Computed values

r²SCAN+U predicts that copper(I) vanadate (#8) has a calculated energy gap of 1.39 eV. As measured, Cu3VO4 (I-42m) has an optical gap of 1.17 eV (roughly, at an unstated temperature, by diffuse reflectance, on a powder).

r²SCAN+rVV10 predicts that Li5Sc2TaSb16O32 (#21) has a calculated energy gap of 2.24 eV.

hybrid DFT (HSE06) predicts that rutile-type vanadium(II) fluoride has a calculated energy gap of 3.61 eV.

hybrid DFT (HSE06) predicts that GaSbTe (#62) has a calculated energy gap of 1.71 eV.

hybrid DFT (HSE06) gives CaPt2O5 (#63) a calculated energy gap of 2.92 eV.

r²SCAN+rVV10 gives AgGeSbO5 (#33) a calculated energy gap of 1.54 eV.

hybrid DFT (HSE06) predicts that platinum pernitride (#205) has a calculated energy gap of 2.46 eV.

hybrid DFT (HSE06) gives Bi6Mo2TeO18 (#1) a calculated energy gap of 2.81 eV.